vanadium platinum germanide VPt2Ge in I4/mmm, no. 139; PET-OMat-S (machine-learned potential) (remark: not the ground state; without LO-TO splitting); ω_max(Γ): 220 cm⁻¹
Al2RhIr2MnZr2 in P-4m2, no. 115; HSE03; theoretical band-gap energy: 0.0 eV
IrNi3Cu2 in P-3m1; HSEsol; magnetic moment: 0.6 Bohr magnetons per atom
barium strontium tungsten selenide Ba2SrWSe6 in C2/m, no. 12; GGA-PBEsol; volume: 29 Å3/atom
magnesium tin zinc selenide Mg2SnZnSe4 in C2/m, no. 12; WC (remark: doubtful: the gap is so narrow that the bands may be crossed or inverted); theoretical band-gap energy: 0.1 eV
palladium indium fluoride PdIn2F5 in P4/mmm, no. 123, -1% biaxial strain in the (001) plane; r²SCAN; theoretical band-gap energy: 0.0 eV
Co-Ru-Sn compound CoRu5Sn6 in C2/m, no. 12; GGA-PBEsol; average DOS within approximately ±0.4 eV of the Fermi level: 1.085 states/eV per atom; spin polarization near the Fermi level: -23.79 %; maximum site-projected spin moment: 1.142 Bohr magnetons
zirconium vanadium carbide Zr4VC4 in I4/m, no. 87; GGA-PBEsol; volume: 13 Å3/atom
HfOI2 in R3m, no. 160, at 1.5 GPa; r2SCAN+D3(BJ); median energy of optical transitions: 5.310 eV
TiPtSi2 in Pmmm, -3% uniaxial strain along [010], other dimensions held; LDA; average DOS within approximately ±0.2 eV of the Fermi level: 0.539 states/eV per atom; average v_F: 4.765 10⁵ m/s
vanadium monoxide in P-62m, no. 189; r²SCAN (remark: doubtful: the run may have ended in a false, metastable or unconverged electronic or spin state); average DOS within approximately ±0.2 eV of the Fermi level: 0.741 states/eV per atom; spin polarization near the Fermi level: 83.95 %; maximum site-projected spin moment: 1.054 Bohr magnetons
BST50 in P4/mmm, no. 123, +0.8% biaxial strain in the (001) plane; PET-OMat-S (machine-learned potential); strain energy: 1.595 meV per atom; ⟨σ_∥⟩ (tension positive): 2.478 GPa
lithium lanthanum ruthenium oxide LiLa2RuO6 in C2/m, no. 12, -3.6% biaxial strain in the (001) plane; WC; maximum site-projected spin moment: 1.801 Bohr magnetons; vs experiment: unstrained LiLa2RuO6 (P21/c): ordered moment = 2.2 μB (powder, for Ru, neutron diffraction)
ZrW3SSe7 in Cm; r2SCAN+rVV10; mass per unit volume: 7.791 g/cc; nearest-neighbor distance averaged over all atoms: 2.534 angstrom; cell parameter a: 26.33 angstrom; lattice constant b: 3.395 angstrom; lattice constant c: 5.989 angstrom; β angle of the conventional unit cell: 102.2 deg
α-O in C2/m, -1% uniaxial strain along [010]; rVV10; maximum site-projected spin moment: 0.645 Bohr magnetons; strain energy: 0.033 meV per atom; σ (uniaxial, tension positive): -0.066 GPa
lithium ytterbium copper phosphide LiYbCu2P2 in P-3m1, no. 164; HSE; average DOS within approximately ±0.2 eV of the Fermi level: 0.373 states/eV per atom
Zr-Cd compound ZrCd3 in Pm-3m, no. 221; GGA-PBEsol; average DOS within approximately ±0.2 eV of the Fermi level: 0.800 states/eV per atom; average v_F: 3.925 10⁵ m/s; isotropic shear modulus μ (Hill approximation): 36.20 GPa; modulus of elasticity (Hill average): 95.80 GPa; c11: 113.9 GPa; c12: 78.61 GPa
silver scandium selenide AgScSe2 in P3m1, no. 156; PET-MAD-S 1.6 (machine-learned potential); lowest Γ-point phonon frequency excluding acoustic modes (imaginary reported as negative): 49.24 cm⁻¹
Nb-Co-Al compound Nb2Co3Al in P4/mmm, no. 123; MACE-MPA-0 (machine-learned potential); volume: 13 Å3/atom
ZnIn2GeAs4 in I-42m; PET-OMat-S (machine-learned potential); c44: 39.05 GPa; ν_VRH: 0.265; longitudinal sound velocity v_l (polycrystalline): 4.222 km/s; polycrystalline shear wave velocity: 2.387 km/s; Debye temperature Θ_D from the average sound velocity: 264.9 K
Ti2SiGeO8 in I-4m2, no. 119; LDA (remark: doubtful: it includes the strain energy of another functional's geometry); heat of formation: -2.9 eV/atom
C7H5NO5 in P-1; r2SCAN+D4; electron effective mass m*: 3.52 mₑ
InGeP in P3m1, no. 156; PET-OMAD-S (machine-learned potential); Debye temperature Θ_D from the average sound velocity: 245.3 K
Fe-Ru-Pd compound Fe2Ru9Pd in P4/mmm, no. 123; PET-OMat-S (machine-learned potential); bulk elastic modulus: 234 GPa
CaSi4O4 in I41/amd, no. 141; MACE-MPA-0 (machine-learned potential); volume: 21 Å3/atom
Fe-Pt-Pd-Ni compound Fe4PtPdNi2 in Cmmm, no. 65; LDA; bulk elastic modulus: 236 GPa
MoCs3O3H3 in R3, no. 146, +1% uniaxial strain along [1-100]; HSE; volume: 21 Å3/atom
SnHg3Se2Te2 in P4/mmm, no. 123; LAK; average DOS within approximately ±0.2 eV of the Fermi level: 0.345 states/eV per atom
Ca3Cu2Cd2P4 in P-3m1; PET-OMAD-S (machine-learned potential); bulk elastic modulus: 69 GPa
Al4NPAs2 in P-4m2; r²SCAN; c33: 128.2 GPa; c44: 67.97 GPa; ν_VRH: 0.261; empirically estimated Vickers hardness: 8.381 GPa; longitudinal sound velocity v_l (polycrystalline): 7.079 km/s; polycrystalline shear wave velocity: 4.027 km/s
Co-Ni-Cu-Al compound CoNiCu9Al in P3m1, no. 156; GGA-PBEsol; volume: 11 Å3/atom
yttrium gallium aluminum nitride Y2GaAlN4 in C2/m, no. 12; HSE; shortest N nearest-neighbour distance: 2.146 angstrom; longest center-to-vertex distance in the N coordination polyhedron: 2.355 angstrom